{"compound": "B₂Co₄GeW", "space_group": "I4/mcm", "method": "r²SCAN", "bulk modulus [GPa]": 183}
{"compound": "intermetallic Fe₂Pt₃Al", "space_group": "Pmmm", "method": "r²SCAN", "bulk modulus [GPa]": 209}
{"compound": "intermetallic Ti₂TaRe₂Au₂", "space_group": "I4/mmm", "method": "r²SCAN", "bulk modulus [GPa]": 221}
{"compound": "copper aluminum telluride Cu₂AlTe₃", "space_group": "Cmc2₁", "method": "PBEsol", "bulk modulus [GPa]": 59}
{"compound": "Al₂CaNa₂O₁₂P₂Si", "space_group": "Cc", "method": "r²SCAN", "bulk modulus [GPa]": 128}
{"compound": "manganese iron arsenide MnFeAs", "space_group": "P6̄2m", "method": "r²SCAN", "bulk modulus [GPa]": 85}
{"compound": "intermetallic Pt₃InSn₅", "space_group": "C2/c", "method": "r²SCAN", "bulk modulus [GPa]": 106}
{"compound": "titanium tin oxide TiSnO₃", "space_group": "P4₂/n", "experiment": "TiSnO3 (R-3): bulk modulus = 23 GPa (synchrotron powder diffraction in a diamond anvil cell to 19 GPa)", "method": "r²SCAN+U", "bulk modulus [GPa]": 56}
{"compound": "HgLiS₄TlZn", "space_group": "I4̄", "method": "r²SCAN", "bulk modulus [GPa]": 50}
{"compound": "N₃OTi₃", "space_group": "I4̄3m", "method": "r²SCAN", "bulk modulus [GPa]": 176}
{"compound": "AlB₁₂C₆N₁₀", "space_group": "Amm2", "method": "r²SCAN", "bulk modulus [GPa]": 116}
{"compound": "InNTi₂ MAX phase", "method": "r²SCAN", "bulk modulus [GPa]": 150}
{"compound": "barium iridium silicide Ba₂IrSi₃", "space_group": "P6/mmm", "method": "r²SCAN", "bulk modulus [GPa]": 61}
{"compound": "Ba₁₆O₁₇", "space_group": "I4/mmm", "method": "r²SCAN", "bulk modulus [GPa]": 74}
{"compound": "LiZn2InTe4", "space_group": "I-42m", "method": "r²SCAN+rVV10", "bulk modulus [GPa]": 39}
{"compound": "YMgAlGeO6", "space_group": "C2/c", "method": "r²SCAN", "bulk modulus [GPa]": 148}
{"compound": "Ta2WSiTe6", "space_group": "Pnma", "method": "r²SCAN+rVV10", "bulk modulus [GPa]": 41}
{"compound": "Ba13W10O39", "space_group": "R-3m", "method": "r²SCAN", "bulk modulus [GPa]": 131}
{"compound": "cesium titanium oxide Cs₃Ti₈O₁₆", "space_group": "C2/m", "method": "r²SCAN", "bulk modulus [GPa]": 83}
{"compound": "Ca₃NSb", "space_group": "Cmcm", "method": "r²SCAN", "bulk modulus [GPa]": 53}
{"compound": "Li₂Na₂O₆TeZn", "space_group": "Fddd", "method": "r²SCAN", "bulk modulus [GPa]": 68}
{"compound": "AgInSeTe", "space_group": "I2₁2₁2₁", "method": "r²SCAN+rVV10", "bulk modulus [GPa]": 48}
{"compound": "K₂C₂O₄·H₂O", "space_group": "C2/c", "method": "r²SCAN", "bulk modulus [GPa]": 27}
{"compound": "lanthanum iron aluminum oxide La₄FeAl₃O₁₂", "space_group": "R3̄c", "method": "r²SCAN+U", "bulk modulus [GPa]": 196}